Calculated properties

GGA-PBEsol gives Ti5Mo3 (space group Im-3m) a volume of 15.5 Å³/atom.
PET-OMAD-S (machine-learned potential) gives orthorhombic K<sub>2</sub>AuBr<sub>2</sub>Cl<sub>2</sub> (space group Cmmm) ((001) biaxial strain, ε = -1.5%) a volume of 29.8 Å³/atom.
GGA-PBEsol gives monoclinic Na<sub>2</sub>MgTiTe<sub>4</sub> (space group P2/m) a volume of 27.0 Å³/atom.
GGA-PBEsol predicts that cubic Lu<sub>2</sub>AgSn (space group Fm-3m) has a volume of 22.7 Å³/atom.
SevenNet-l3i5 (machine-learned potential) predicts that hexagonal RuZn<sub>2</sub>Ge (space group P6<sub>3</sub>/mmc) (remark: doubtful: it relaxed to a cell whose proportions differ from the given one's by over 8%) has a volume of 15.0 Å³/atom.
r2SCAN+D3(BJ)-ATM predicts that rhombohedral CaCdZn<sub>2</sub>Te<sub>4</sub> (space group R3m) has a volume of 33.2 Å³/atom.
optB88-vdW gives cubic HgTe (space group F-43m) a volume of 35.1 Å³/atom. Measurements on HgTe (F-43m) find a volume of 33.50 Å³/atom (diffraction).
WC predicts that BaCa (space group P63/mmc) has a volume of 48.4 Å³/atom.